Benchmark for C3H16As2N2O8 (C2/c)

Volume: measured: 8.55 Å³/atom (293 K, diffraction) | calculated: r²SCAN+rVV10 8.27 Å³/atom